Calculated properties

crystal, space group, system, method, remark, result, experiment
Sr₂Ni₃, "Immm, orthorhombic", "(100) surface plane, 4.2 Å film", r2SCAN, -, E_surf 0.91 J/m^2, -
Fe₂PtNi₄, "Cm, monoclinic", "(010) surface plane, 5.1 Å film", r2SCAN, -, average nearest-neighbor distance ⟨dNN⟩ 2.400 angstrom; vertical distance between the film's topmost and bottommost nuclei 3.878 angstrom; separation of the closest pair of atoms 2.320 angstrom, -
Sb₆SeS₅, "P1, triclinic", -, r2SCAN+D3(BJ), doubtful: it includes the strain energy of another functional's geometry, "E_mix (ref. SbSe and SbS, both Imm2) 2.442 meV atom⁻¹", -
YFePdSi₂, "I-4m2, tetragonal", "(100) surface plane, 5.9 Å film", SevenNet-l3i5 (machine-learned potential), -, E_surf 1.48 J/m^2, -
Ni₂CuSn, "P4/mmm, tetragonal", "neutral Cu-on-Sn antisite, 32-atom cell", HSE06, -, D(E) averaged from about 0.4 eV below to about 0.4 eV above EF 0.306 states/eV per atom, -
Ba₃LaRu₂O₉, "P6₃/mmc, hexagonal", -, N12, -, highest spin moment of any atom 0.942 μ_B, "ordered moment 1.4 μB (6-layer polytype, for Ru, 1.6 K, neutron powder diffraction)"
La₄B₂O₃N₂, "Cm, monoclinic", -, PBEsol, -, formation energy per atom -2.15 eV atom⁻¹, -
ordered Sr₀.₅Ca₀.₅NbO₃, "I-42m, tetragonal", "substitutional Bi impurity at the Ca site, 1 in 4", r2SCAN, -, substitutional energy 6.06 eV, -
VMo₆, "C2/m, monoclinic", -, r2SCAN, -, D(E) averaged from about 0.4 eV below to about 0.4 eV above EF 0.544 states/eV per atom, -
InFeB₂O₆, "R-3, rhombohedral", "substitutional Zn impurity at the In site, 1 in 4", r2SCAN, not the ground state, unit cell dimension a 4.712 angstrom; length of lattice vector c 14.90 angstrom; average nearest-neighbor distance at the 6-coordinate dopant site 2.147 angstrom; ΔV_atom/V_atom -1.812 %, -
Y₂CoZn, "Fm-3m, cubic", "neutral Y vacancy, 32-atom cell", EV93, -, D(E) averaged from about 0.4 eV below to about 0.4 eV above EF 0.809 states/eV per atom, -
ordered SrPtGa₀.₅Al₀.₅, "Ibam, orthorhombic", "(110) surface plane, 11.4 Å film", r2SCAN+SOC, -, D(E) averaged from about 0.2 eV below to about 0.2 eV above EF 0.583 states/eV per atom, -